crystal & symmetry & system & theory & result & observed \\
\hline
hexagonal N1 Zr1 & P6$_3$/mmc & uniaxial strain ε = -1% along [0001] & LDA+SOC & density of states N(E) averaged over approximately E$_F$ ± 0.2 eV 0.355 states/eV per atom; average Fermi velocity 4.628 10⁵ m/s & - \\
MgZnO2 & P4/mmm & +1% uniaxial strain along [100] & GW (G₀W₀@PBE) & calculated lowest direct bandgap 4.880 eV & MgZnO2 (alloy, P63mc): band gap 4.5 eV (film) \\